Simulation summary

## AgCoMo$_{3}$Nb$_{3}$ (R3, No. 146), +0.75% (0001) biaxial strain
DFT-PBE results
volume: 16 A^3/atom

## La2YLuO6 (P3m1)
DFT-PBEsol results
elastic stiffness constant C$_{13}$: 102.4 GPa
elastic stiffness constant C$_{33}$: 152.4 GPa
elastic stiffness constant C$_{44}$: 77.34 GPa
Poisson's ratio from the Hill-averaged bulk and shear moduli: 0.372
polycrystalline longitudinal elastic wave velocity v$_{l}$: 5.091 km/s
transverse sound velocity v$_{t}$ of the polycrystalline aggregate: 2.299 km/s

## B2 RhAl (Pm-3m), at 10 GPa
DFT (r2SCAN) results
volume: 13 A^3/atom

## GaNaSeTe (P3m1, No. 156)
PBE+D3(BJ) results
density ρ: 4.274 g/cc
mean NN distance: 2.681 Å
cell parameter a: 3.925 Å
lattice parameter c: 17.43 Å
⟨d$_{NN}$⟩ (Na site, 4-fold coordination): 2.979 Å

## Sn$_{2}$CuAuNi$_{4}$ (R-3m, No. 166), -3.6% biaxial strain parallel to (10-10), zero out-of-plane strain
DFT-PBE results
mean NN distance: 2.497 Å
minimum first-shell distance around Au: 2.602 Å
maximum first-shell bond length around gold: 3.037 Å

## Be2YN2Cl (P-6m2), on the lattice of Be2ScN2Cl
DFT (r2SCAN) results
theoretical E$_{g}$^dir: 1.690 eV

## BaAlSiH (P3m1), +3% biaxial strain in the (10-10) plane, other dimensions held
PET-OMAD-S+D3(BJ) (machine-learned potential) results
E$_{strained}$ − E$_{unstrained}$: 12.71 meV/atom
mean biaxial stress (tension positive): 3.276 GPa

## Hg$_{5}$S$_{4}$Te (I-4m2, No. 119), +2% (100) biaxial strain
Stillinger-Weber (force field) results
E$_{strained}$ − E$_{unstrained}$: 5.477 meV/atom
mean biaxial stress (tension positive): 1.630 GPa

## AlAgKF$_{5}$ (Pmmm, No. 47)
DFT-PBEsol results
theoretical bandgap energy: 3.1 eV

## TlCsP$_{2}$S$_{6}$ (Imm2, No. 44), +1.2% (100) biaxial strain
DFT-PBEsol results
volume: 27 A^3/atom

## GeSiSb2Cl2 (Pmm2)
DFT (LDA) results
electronic DOS in a window of about ±0.2 eV centered on the Fermi energy: 0.380 states/eV per atom

## orthorhombic Ag$_{2}$SO$_{4}$ (Fddd, No. 70), -1% (100) biaxial strain
HSE06@PBE results
theoretical E$_{g}$^dir: 3.261 eV

## WSeTe (P63mc)
HSE06@PBE results
theoretical bandgap energy: 1.1 eV

## MgGaTe2I (P2/m)
DFT-PBE results
remark: doubtful
electronic DOS in a window of about ±0.2 eV centered on the Fermi energy: 0.125 states/eV per atom

## 6H-CdI2 (P-3m1)
PBEsol+D3(BJ) results
theoretical bandgap energy: 2.1 eV
experiment: CdI2 (phase not stated): band gap = 3.1 eV (bulk)

## TaCe$_{3}$O$_{6}$Cl$_{3}$ (P6$_{3}$/m, No. 176), +2.4% (0001) biaxial strain
DFT-PBEsol results
volume: 15 A^3/atom
experiment: unstrained TaCe3O6Cl3 (P63/m): volume = 15.49 Å³/atom (diffraction)